Computed values

We ran r2SCAN+rVV10 on wurtzite InN (P63mc) and found that its V/N is 15.5 Å3/atom. As measured, it has a volume of 15.39 Å³/atom (diffraction).
When fluorite CdF2 (Fm-3m) (ε_biax = +1.6% in the (001) plane) is calculated with AM05, the V/N is 13.6 Å3/atom. Measurements on unstrained CdF2 (Fm-3m) find a volume of 13.03 Å³/atom (diffraction).
We ran PET-MAD-S 1.6+D3(BJ) (machine-learned potential) on hexagonal InGaO3 (P6_3/mmc) and found that its V/N is 11.4 Å3/atom. Experiment gives it a volume of 11.42 Å³/atom (diffraction).
When TaCo2Ag (P4/mmm) is calculated with DFT-PBE, the V/N is 13.6 Å3/atom.
We ran PBEsol+D3(BJ) on K2S (Fm-3m) (at 6 GPa) and found that its V/N is 26.0 Å3/atom. Experimentally, K2S (Fm-3m) at ambient pressure has a volume of 33.65 Å³/atom (diffraction).
We ran PET-OMAD-S (machine-learned potential) on AlH3 (R-3c) and found that its V/N is 8.0 Å3/atom. In the lab, AlH3 (Pnnm) shows a volume of 9.52 Å³/atom (293 K, diffraction).
When SrSn2Sb2 (P-3m1) is calculated with DFT-PBEsol, the V/N is 32.4 Å3/atom.
We ran DFT-PBE on L12 ScAl3 (ε_biax = +0.8% in the (111) plane) and found that its V/N is 17.5 Å3/atom.
We ran DFT-PBEsol on β-NaN3 and found that its V/N is 14.6 Å3/atom.
When C15 YIr2 (Fd-3m) is calculated with DFT-PBEsol, the V/N is 17.5 Å3/atom. Measurements on YIr2 (Fd-3m) find a volume of 17.58 Å³/atom (diffraction).
When ordered Sc0.5In0.5N (P3m1) is calculated with DFT-PBE, the V/N is 15.3 Å3/atom.
We ran DFT-PBEsol on AlBAs2 (R3m) (ε_biax = +1.6% in the (0001) plane) and found that its V/N is 18.6 Å3/atom.
We ran DFT-PBEsol on MoTiN2 (P-6m2) and found that its V/N is 9.5 Å3/atom.
We ran PET-OMAD-S (machine-learned potential) on MgGeN2 (R-3m) and found that its V/N is 9.5 Å3/atom.
When rock-salt ScS (Fm-3m) (+2% biaxial strain in the (111) plane) is calculated with PET-MAD-S 1.6 (machine-learned potential), the V/N is 18.1 Å3/atom. When unstrained ScS (Fm-3m) is measured, the volume is 17.23 Å³/atom (diffraction).
We ran PET-OMat-S (machine-learned potential) on β-LiAl (ε_biax = -2% in the (001) plane) and found that its V/N is 15.7 Å3/atom.
When NiCu2Al (F-43m) is calculated with DFT-r2SCAN, the V/N is 11.7 Å3/atom.
We ran DFT-PBEsol on BaMg2Sb2 (P-3m1) (at a pressure of 1.5 GPa) and found that its V/N is 30.6 Å3/atom. Measurements on BaMg2Sb2 (P-3m1) at ambient pressure find a volume of 31.92 Å³/atom (diffraction).
When Hf2CN (P4/mmm) is calculated with DFT (LDA), the V/N is 11.6 Å3/atom.
When CaMg2N2 (P-3m1) (ε_biax = -2.4% in the (0001) plane) is calculated with DFT (LDA), the V/N is 12.2 Å3/atom.
We ran PET-OMat-S (machine-learned potential) on Ag2ZnGe (F-43m) and found that its V/N is 17.6 Å3/atom.
We ran DFT-PBE on rock-salt BaS (Fm-3m) (ε_biax = -2% in the (001) plane) and found that its V/N is 33.0 Å3/atom. Experiment gives unstrained BaS (Fm-3m) a volume of 32.58 Å³/atom (diffraction).
We ran WC on Cs2AgBiBr6 (Fm-3m) and found that its V/N is 35.4 Å3/atom.
We ran DFT-PBEsol on zinc-blende ZnS (F-43m) and found that its V/N is 19.2 Å3/atom. In experiments on ZnS (F-43m), the volume is 19.84 Å³/atom (diffraction).
When OsSi (Pm-3m) is calculated with DFT (LDA), the V/N is 12.4 Å3/atom. Measurements on OsSi (P213) find a volume of 13.22 Å³/atom (diffraction).
When rhombohedral GeTe is calculated with PW91, the V/N is 28.0 Å3/atom. Experiment gives GeTe (Fm-3m) a volume of 27.16 Å³/atom (diffraction).
When NaCl-type YSe is calculated with DFT-PBE, the V/N is 24.0 Å3/atom. Measurements on it find a volume of 23.76 Å³/atom (diffraction).
When ZrPtGe (F-43m) (-3% [110] uniaxial strain) is calculated with DFT-PBE, the V/N is 19.8 Å3/atom. Experiment gives unstrained ZrPtGe (Pnma) a volume of 16.91 Å³/atom (295 K, diffraction).
We ran PBE+D3 on cubic BAs (F-43m) and found that its V/N is 13.8 Å3/atom. As measured, it has a volume of 13.63 Å³/atom (diffraction).
When AlB2-type VB2 (P6/mmm) is calculated with DFT-PBEsol, the V/N is 7.7 Å3/atom. As measured, VB2 (P6/mmm) has a volume of 7.82 Å³/atom (diffraction).
We ran rev-vdW-DF2 on rock-salt LaS (Fm-3m) (ε_biax = +2% in the (001) plane) and found that its V/N is 25.9 Å3/atom. When unstrained LaS (Fm-3m) is measured, the volume is 25.08 Å³/atom (diffraction).
When ScCuS2 (P3m1) is calculated with SevenNet-0 (machine-learned potential), the V/N is 18.4 Å3/atom. Experimentally, it has a volume of 18.40 Å³/atom (diffraction).